DFT results

At the GGA-PBEsol level, Co3SiGe2 in P-3m1 shows a bulk elastic modulus of 192 GPa.
According to GGA-PBEsol, Nb4W2Mo3 in P-3m1 has a bulk elastic modulus of 244 GPa.
According to MACE-MPA-0 (machine-learned potential), La2NiPtO6 in P21/c has a bulk elastic modulus of 142 GPa.
According to GGA-PBEsol, SrCaZn2Sn2 in P3m1 has a bulk elastic modulus of 45 GPa.
According to PET-MAD-S 1.6 (machine-learned potential), Pd8SnSb2 in C2/m has a bulk elastic modulus of 129 GPa.
According to GGA-PBEsol, TiIrAu in C2/m has a bulk elastic modulus of 208 GPa.
At the GGA-PBEsol level, double perovskite La2FeCoO6 in R-3 shows a bulk elastic modulus of 193 GPa.
According to GGA-PBEsol, Zr2TaRh in P4/mmm has a bulk elastic modulus of 161 GPa.
According to PET-MAD-S 1.6 (machine-learned potential), Na2LiWO3F3 in R3 has a bulk elastic modulus of 54 GPa.
According to PET-OMat-S (machine-learned potential), TaNb3Pt5 in Imm2 has a bulk elastic modulus of 218 GPa.
At the SevenNet-l3i5 (machine-learned potential) level, Ta4NbC5 in I4/m shows a bulk elastic modulus of 321 GPa.
According to PET-OMAD-S (machine-learned potential), Sb4In2Se3S5Cl2 in P1 has a bulk elastic modulus of 45 GPa.
According to rVV10, Zn4TeSe3 in I4mm has a bulk elastic modulus of 26 GPa.
At the PET-OMat-S (machine-learned potential) level, Ca4Rh2Zn3 in C2/m shows a bulk elastic modulus of 40 GPa.
At the GGA-PBEsol level, CuAu-ordered CuInS2 shows a bulk elastic modulus of 77 GPa. In experiments on CuInS2 (I-42d), the bulk modulus is 75 GPa.
According to GGA-PBEsol, V7Ge in I4/mmm has a bulk elastic modulus of 195 GPa.
At the GGA-PBEsol level, CrZn4 in I4/m shows a bulk elastic modulus of 99 GPa.
According to HSE06, Ag2Al2S2TeSe in P1 has a bulk elastic modulus of 56 GPa.
At the PET-OMAD-S+D3(BJ) (machine-learned potential) level, Sb2Te2SeS in P-1 shows a bulk elastic modulus of 40 GPa.
At the MACE-MPA-0 (machine-learned potential) level, GaAl6N7 in Imm2 shows a bulk elastic modulus of 196 GPa.
According to PET-OMat-S (machine-learned potential), Pb5SSe4 in I4/m has a bulk elastic modulus of 45 GPa.
At the SevenNet-0 (machine-learned potential) level, Li4Ba4Bi3Sb in I4mm shows a bulk elastic modulus of 31 GPa.
According to MACE-MPA-0 (machine-learned potential), Y6Ga2SeS11 in Cm has a bulk elastic modulus of 62 GPa.
According to r²SCAN, FeCoNi8 in P4/m has a bulk elastic modulus of 215 GPa.
At the PET-OMat-S (machine-learned potential) level, PdNi4 in C2/m shows a bulk elastic modulus of 193 GPa.
At the rVV10 level, InGeTe in R-3m shows a bulk elastic modulus of 29 GPa.
According to GGA-PBEsol, Zr3Co2PdAl3 in P-62m has a bulk elastic modulus of 153 GPa.
At the HSE06 level, ScCo2Sn in P4/mmm shows a bulk elastic modulus of 65 GPa.
At the PET-OMat-S (machine-learned potential) level, Nb4Mo2SiGe3 in Amm2 shows a bulk elastic modulus of 184 GPa.
According to PET-MAD-S 1.6+D3(BJ) (machine-learned potential), Ba2SrAu2Zn2As4 in C2/m has a bulk elastic modulus of 58 GPa.
At the PET-OMat-S (machine-learned potential) level, MoCo5Pt6 in Immm shows a bulk elastic modulus of 181 GPa.
According to PET-OMat-S (machine-learned potential), LaCoNiGa5 in Imm2 has a bulk elastic modulus of 86 GPa.